monoclinic Hg$_3$MgGe$_2$Se$_8$ in C2, biaxially strained by +0.8% in the (001) plane
functional: PET-OMat-S (machine-learned potential)
mean atomic volume: 28.3 Å³ per atom

tetragonal strontium aluminum niobate in P4/mmm, biaxially strained by +1.6% in the (001) plane
functional: CHGNet 0.3.0+D3(BJ) (machine-learned potential)
E$_{strained}$ − E$_{unstrained}$: 6.899 meV atom⁻¹
average in-plane normal stress (+ tensile, − compressive): 5.517 GPa

tetragonal Rb$_2$KNi$_3$F$_9$ (rubidium potassium nickel fluoride) in P4/mmm
functional: PBE+U
highest spin moment of any atom: 1.860 Bohr magnetons

orthorhombic Pb$_2$SeTe in Pmc2$_1$, biaxially strained by +1.5% in the (100) plane
functional: LDA
theoretical electronic band gap: 0.33 eV
measured: unstrained PbSe0.5Te0.5 (alloy, Fm-3m): band gap = 0.3 eV (300 K, optical gap)

monoclinic GaAlO$_3$ (gallium aluminum oxide) in Cm, at p = 10 GPa
functional: PBE
mean atomic volume: 9.8 Å³ per atom

rhombohedral ZrSn$_3$Te$_8$ (zirconium tin telluride) in R$\bar{3}$m
functional: PET-OMat-S (machine-learned potential)
c$_{44}$: 7.42 GPa

rhombohedral Al$_4$PAs$_2$Sb in R3m, uniaxially strained by +1% along [0001]
functional: GW (G₀W₀@PBEsol)
theoretical electronic band gap: 1.03 eV

rhombohedral SiGe in R$\bar{3}$m
functional: WC
formation energy: 0.02 eV atom⁻¹

tetragonal NaGe$_5$ (sodium germanide) in P$\bar{4}$2$_1$m
functional: PBEsol+D3(BJ)
theoretical electronic band gap: 0.00 eV

trigonal diniobium carbide in P$\bar{3}$m1, at p = 3 GPa
functional: PBE
mean atomic volume: 14.0 Å³ per atom

GeSi2O6 in C2, -1% biaxial strain in the (001) plane
functional: PET-MAD-S 1.6 (machine-learned potential)
E$_{strained}$ − E$_{unstrained}$: 0.710 meV atom⁻¹
average in-plane normal stress (+ tensile, − compressive): -0.873 GPa

rhombohedral magnesium germanium nitride in R3m, biaxially strained by +0.75% in the (0001) plane
functional: PBEsol
E$_{strained}$ − E$_{unstrained}$: 1.276 meV atom⁻¹
average in-plane normal stress (+ tensile, − compressive): 2.406 GPa